First-principles data

When TlTe0.5S1.5 (Pnma) is measured, the smallest direct gap is 1.61 eV (UV/Vis/NIR absorption). ordered TlTe0.5S1.5 (space group Pnma, no. 62) was studied in HSE06, where its calculated band gap equals 1.86 eV.

bismuth ruthenium oxide pyrochlore was studied in r²SCAN, where its formation energy equals -1.23 eV per atom.

MgZrN2 (space group I4_1/amd, no. 141) was studied in HSE06, where its calculated band gap equals 1.58 eV.

The (111) face of Sc3Zn3N (space group Fd-3m, no. 227) was studied in r2SCAN+rVV10, where its surface energy equals 1.72 J/m².

CuCdGaS3 (space group Cm, no. 8) was studied in HSE06, where its calculated least direct gap equals 1.42 eV and its calculated band gap with spin-orbit coupling equals 1.41 eV.

Within r²SCAN, interstitial H in Sr2Au3As (space group Fmmm) is found to have a change of the cell's net moment with one H atom added of 0.00 μB.

Within r²SCAN, the (100) face of spinel-type Fe2AlO4 is found to have an adsorption energy of whole H2 in r2SCAN of -0.17 eV.

VNi6Al (space group P63/mmc) was studied in r²SCAN, where its formation energy equals -0.34 eV per atom.